First-principles data

When ordered Al0.25In0.75N (#25) is calculated with LDA, the energy of formation is -0.13 eV per atom.
When CsBe2BO3F2 (#155) is calculated with SevenNet-l3i5 (machine-learned potential), the volume is 14.2 Å³ per atom. As measured, CsBe2BO3F2 (R32) has a volume of 13.58 Å³/atom (293 K, diffraction).
When CaF2 (Pmc21) (+3.38% shear strain between [100] and [010]) is calculated with PBE, the lowest optical phonon at the zone centre (negative if imaginary) is 92.11 cm⁻¹ and the mean electronic relative permittivity is 2.240. Experiment gives unstrained CaF2 (fluorite, Fm-3m) an electronic permittivity of 2.06 (at optical frequencies).
When Li2Be2GeS (#99) is calculated with PBE, the volume is 13.9 Å³ per atom.
We ran PBE on ordered GaP0.875As0.125 (#216) ((111) in-plane biaxial strain of +2.25%, no out-of-plane cell relaxation) and found that its energy relative to the unstrained cell is 10.96 meV/atom.
We ran GW (G0W0 from PBE) on zinc-blende AlP (F-43m) and found that its calculated band gap is 2.33 eV. Experimentally, AlP (F-43m) has a band gap of 2.45 eV (300 K).
When W2GeSi3 (Cm) (-2.4% biaxial strain in the (001) plane) is calculated with MACE-MPA-0 (machine-learned potential), the volume is 13.5 Å³ per atom.
When Ta5HfC6 (#164) is calculated with r2SCAN, the density of states within about 0.4 eV of the Fermi level is 0.285 states/eV per atom.